Computed values

crystal  symmetry  case  method  result  expt.
Ca3Be2Si4  P-62m  -  DFT-r2SCAN  mean energy of a set of vacancies 1.92 eV  -
Zn3Ta2O8  C2/c, No. 15  -  DFT-HSE06  calculated least direct gap 5.45 eV  band gap = 4.5 eV (powder, UV-Vis diffuse reflectance)
MnFe2Ga3  Cmmm, No. 65  non-spin-polarized  DFT-r2SCAN  volume 12 Å³/atom  -
HfAl2  Fd-3m  -  DFT-r2SCAN  bulk modulus 128 GPa  -
Li4Hf3S8  R-3m, No. 166  (0001) face  band alignment in G0W0 (on r2SCAN's bands)  ionisation energy by G0W0 at the most stable face 5.51 eV; electron affinity by G0W0 2.84 eV  -
Lu2ZrO5  P1, No. 1  neutral vacancy on the lutetium sublattice (V_Lu), at the Lu-rich extreme  DFT-r2SCAN  defect formation energy 12.2 eV  -
RbAc3Pt8  R3m, No. 160  -  DFT-r2SCAN  bulk modulus 128 GPa  -
Sr2ZnWO6  P21/c, No. 14  (11-3) face  DFT-r2SCAN  surface energy 1.1 J/m2  -
TiRh  P4/mmm, No. 123  -  DFT-r2SCAN  shear modulus 53 GPa; Young's modulus 145 GPa  -
Hf3Pd3Al2  Cmcm, No. 63  (023) face  DFT-r2SCAN  work function 3.8 eV  -
AgC6N5H4  P-1, No. 2  -  r2SCAN+rVV10  volume 10 Å³/atom  volume = 11.02 Å³/atom (298 K, diffraction)
Hf12Zr4CN15  P-3m1  no spin  DFT-r2SCAN  density 12.01 g/cm³; cohesive energy 7.45 eV/atom; states at Fermi level 0.197 per eV per atom  -
Sr3GaAlP4  C2, No. 5  -  r2SCAN+rVV10  volume 25 Å³/atom  -
Ta3TeI4Br3  P3m1, No. 156  non-spin-polarized  HSE06+D3  calculated band gap 1.2 eV  -
Th5Tc3  P63/mcm, No. 193  (10-12) face  r2SCAN+rVV10  surface energy 1.4 J/m2  -
Ca4ZnO5  C2/m  -  DFT-HSE06  calculated least direct gap 5.05 eV  -
wurtzite CdTe  P63mc  interstitial F  r2SCAN+rVV10  volume that one added F atom takes up -2.0 Å³; change of the cell's net moment with one F atom added 0.00 μB  -
trigonal Mg3As2  -  -  G0W0 with spin-orbit coupling  calculated band gap 1.9 eV  Mg3As2 (cubic, Ia-3): band gap = 2.6 eV
MgIn2Te4  I-4, No. 82  (110) face  the study of adsorption in HSE06+D4 (starting from r2SCAN+rVV10's structures)  adsorption energy of CO by HSE06+D4 -0.55 eV  -
Cu2Al3  P-3m1, No. 164  -  DFT-r2SCAN  bulk modulus 118 GPa  -
CaBiScSe4  P2/m  -  the study of doping limits (r2SCAN+rVV10, against HSE06's band edges)  n-type doping limit below the conduction-band bottom 0.59 eV; p-type doping limit above the valence-band top 0.15 eV; higher doping limit 0.59 eV  -
ordered Hf0.5Zr0.5Tc  Fm-3m, No. 225  -  DFT-r2SCAN  energy of formation -0.4 eV/atom  -
CsGaSe3  P21/c, No. 14  -  r2SCAN+rVV10  elongation of the equilibrium shape 2.431; flatness of the equilibrium shape 1.07; share of the equilibrium shape on its main form of face 46 %; mean surface energy of the equilibrium shape 0.25 J/m²; formation energy of a 5 nm particle -0.869 eV per atom; sphericity of the equilibrium shape 0.84  -
Ti4CuO2  Cmcm, No. 63  -  DFT-r2SCAN  elongation of the equilibrium shape 1.05; flatness of the equilibrium shape 1.036; share of the equilibrium shape on its main form of face 31 %; mean surface energy of the equilibrium shape 1.87 J/m²; formation energy of a 5 nm particle -1.482 eV per atom; sphericity of the equilibrium shape 0.94  -
NbV2  Fd-3m, No. 227  (211) face  DFT-r2SCAN  work function 4.0 eV  -
Te4O9  R-3, No. 148  -  the study of doping limits (r2SCAN+rVV10, against HSE06's band edges)  n-type doping limit below the conduction-band bottom 0.56 eV; p-type doping limit above the valence-band top 1.01 eV  -
FeCo4Ga3  P4/mmm, No. 123  (103) face  DFT-r2SCAN  surface energy 2.0 J/m2  -
TaNbV2Ni2  Amm2, No. 38  (010) face, non-spin-polarized  DFT-r2SCAN  work function 4.2 eV  -
Mn4FeGe  C2/m, No. 12  -  DFT-r2SCAN  volume 13 Å³/atom  -
CdGa4Sb4Se  R3m, No. 160  -  DFT-r2SCAN  density 5.51 g/cm³; energy above competing phases 7 meV/atom; cohesive energy 2.84 eV/atom  -
NbNi4  I4/m, No. 87  (121) face, non-spin-polarized  DFT-r2SCAN  surface energy 2.3 J/m2  -
HgIn  R-3m, No. 166  -  r2SCAN+rVV10  bulk modulus 41 GPa  -